DFT results

PBEsol+D3(BJ) run on BaHgO₂ (R-3m), (11-20) facet, 8.4 Å film finished: VBM depth below vacuum = 3.47 eV
DFT-PBEsol run on rhombohedral Sb (R-3m), (0001) surface, 14.7 Å film finished: calculated VBM–CBM gap = 0.00 eV; vs experimental value: bulk Sb (amorphous): band gap = 0.1 eV
DFT (LDA) run on L10 CoNi (P4/mmm), (110) surface, 6.9 Å film finished: surface formation energy = 3.40 J m-2
r²SCAN+rVV10 run on FeCoB (Fmmm) finished: net magnetic moment μ = 1.18 μB per atom
DFT-PBE run on TiCu (P4/mmm) (remark: doubtful: it relaxed to a cell whose proportions differ from the given one's by over 8%) finished: V/N = 14.4 Å³ per atom; vs experimental value: volume = 14.08 Å³/atom (diffraction)
DFT-PBEsol run on GeC (P-6m2), neutral C-on-Ge antisite, 36-atom cell, Ge-rich finished: formation enthalpy = 1.26 eV
HSE03 run on hexagonal Na3P (P63/mmc), (0001) surface, 8.8 Å film finished: calculated VBM–CBM gap = 0.87 eV
MACE-MPA-0 (machine-learned potential) run on Pt₂InAs (Pmn2₁) finished: ΔEf = -0.40 eV/atom